DFT results

According to DFT-LDA, a two-dimensional (2D) nanosheet of monoclinic Sn3TiS7Se (Pm) (1L) has a theoretical band gap Eg of 0.15 eV.
According to r2SCAN meta-GGA, the Bi_Sn defect (6-fold site) in rhombohedral Sn2In3AgS8 (R3m) (substituted fraction x = 1/4) has a ΔE_sub of -0.22 eV.
According to PBEsol+DMFT, a (110)-oriented tetragonal Zn3CoTi4 surface (P4/mmm) (film thickness 4.3 Å) has a largest paramagnetic-state d-shell local moment at long times of 0.964 μB, a maximum instantaneous local moment of a d shell of 1.934 μB and a quasi-particle mass in units of the bare band mass of 1.724.
According to MS2, Mg6ZnInGa (P-62c) (remark: doubtful: it includes the strain energy of another functional's geometry) has a mixing energy relative to Mg6ZnGa2 and Mg6ZnIn2 in the P-62m structure of 4.846 meV per atom.
According to DFT (PBEsol), a (010)-oriented orthorhombic Cd2MgSe3 surface (Imm2) (film thickness 19.2 Å) has an IP of 6.00 eV.
According to HSE06 hybrid DFT, the Al_Pb defect (site 2 of 2) in rhombohedral SnTiPb2O6 (R3) (substituted fraction x = 1/8) has a theoretical largest spacing between adjacent energy levels near the Fermi level of 3.013 eV, a theoretical occupied-unoccupied gap of 0.489 eV, a total spin magnetic moment of the cell of 1 μB and a maximum site-projected spin moment of 0.233 μB.
According to PBEsol+D3, the V_Ga^0 defect (site 2 of 3) in triclinic Ga6InP7 (P1) (relative to the pure elements, supercell of 28 atoms) (remark: doubtful: it includes the strain energy of another functional's geometry) has an E_form of 4.42 eV.
According to HSE06 hybrid DFT, the Se_P defect in orthorhombic B5N3PAs (Imm2) (substituted fraction x = 1/5) (remark: doubtful: the k-mesh, or the interpolation on it, may be too coarse) has a theoretical largest spacing between adjacent energy levels near the Fermi level of 1.029 eV.
At the DFT (PBEsol) level, hexagonal BaLiSb (P63/mmc) shows a lattice constant a of 4.877 Å and a c of 8.944 Å. In experiments on it, a = 4.898, c = 9.014 Å (293 K, diffraction).
At the r2SCAN meta-GGA level, monoclinic VNb2Se4 (C2/m) (remark: not the ground state) shows a shortest interatomic distance of 2.560 Å.
At the r2SCAN+D3(BJ)-ATM level, the F_i^0 defect in orthorhombic BiSF (Pnma) (supercell of 24 atoms) shows a total spin magnetic moment of the cell of 1 μB and a maximum site-projected spin moment of 0.451 μB.
According to DFT (PBEsol), the V_Ru^0 defect in orthorhombic AuRu2La5 (Fmmm) (relative to the pure elements, supercell of 32 atoms) has an E_form of 1.19 eV.
According to HSE06+D3(BJ), the V_Te^0 defect (site 1 of 3) in triclinic Sb2STe2 (P-1) (relative to the pure elements, supercell of 30 atoms) (remark: doubtful: it includes the strain energy of another functional's geometry) has an E_form of 1.59 eV.
According to DFT (PBEsol), Ag2SnTe3 (Cmc21) has a lowest optical-branch frequency at the BZ center (negative for an imaginary mode) of 19.75 cm⁻¹.
According to MACE-MPA-0 (machine-learned potential), the I_Se defect in tetragonal Ga2AgLiSe4 (I-4) (substituted fraction x = 1/20) has a ΔE_sub of 0.39 eV.
At the r2SCAN meta-GGA level, monoclinic Sn2Ir2Mg (P2/c) shows a lattice constant a of 4.319 Å, a lattice constant b of 9.795 Å and a c of 6.197 Å.
According to HSE06 hybrid DFT, the (311) surface of diamond cubic Si (Fd-3m) (16.4 Å film, hydrogen-capped) has a nucleus-to-nucleus film thickness excluding hydrogen atoms of 15.12 Å and a shortest distance between non-H atoms of 2.344 Å.
According to r2SCAN meta-GGA, the (100) surface of Cs2AgBiCl6 (I4/m) (7.5 Å film) has a theoretical Eg (direct) of 2.905 eV.
According to r2SCAN+SOC, tetragonal Zr4HfC4N (I4/mmm) has a density of states within about 0.2 eV of the Fermi energy of 0.148 states/eV per atom.
According to vdW-DF-cx, the Cd_Sc defect (site 2 of 2) in triclinic BiSc2SbTe6 (P1) (substituted fraction x = 1/6) (remark: doubtful: it includes the strain energy of another functional's geometry) has a ΔE_sub of 2.97 eV.
According to GW (G0W0@r2SCAN), KYSiS4 (P21) has a theoretical band gap Eg of 4.66 eV.
According to r2SCAN meta-GGA, the Se_S defect in rhombohedral In2Pd3S2 (R-3m) (substituted fraction x = 1/8) has a ΔE_sub of 0.18 eV.
At the HSE06 hybrid DFT level, cubic Na2KP (Fm-3m) shows a mean atomic volume of 23.2 A^3/atom.
According to MACE-MPA-0 (machine-learned potential), tetragonal Sn2RbCl5 (I4/mcm) has a C44 of 5.60 GPa and a VRH Poisson's ratio of 0.238.
At the vdW-DF2 level, Y substituting for La (12-fold site) in MgLaSn2 (I-42m) (1 in 8) (remark: doubtful: it includes the strain energy of another functional's geometry) shows a ΔE_sub of 0.34 eV.
At the DFT-LDA level, rhombohedral Zn3Cd5Se6Te2 (R3m) shows a theoretical occupied-unoccupied gap of 0.000 eV.
At the SevenNet-0 (machine-learned potential) level, tetragonal ordered In0.5Ga0.5Sb (P4/mmm) shows a mixing energy relative to InSb and GaSb in the Fm-3m structure of 17.60 meV per atom.
At the PET-MAD-S 1.6 (machine-learned potential) level, a (100)-oriented tetragonal Mg3Si2 surface (P43212) (film thickness 10.4 Å) shows a γ_surf of 0.70 J/m2.
According to HSEsol, a (001)-oriented tetragonal Mn4HfP2 surface (P42/mnm) (film thickness 9.0 Å) has a theoretical band gap Eg of 0.00 eV.
According to r2SCAN meta-GGA, tetragonal NiBa2H4 (I4/mmm) has a mean atomic volume of 17.0 A^3/atom.
According to DFT (PBEsol), a (110)-oriented tetragonal Au4PtSc5 surface (P4/mmm) (film thickness 4.7 Å) (remark: doubtful) has a density of states within about 0.2 eV of the Fermi energy of 0.956 states/eV per atom.
According to HSE06 hybrid DFT, the (001) surface of roterbärite (BiPdCuSe3) (film thickness 6.7 Å) has a theoretical Eg (direct) of 1.613 eV.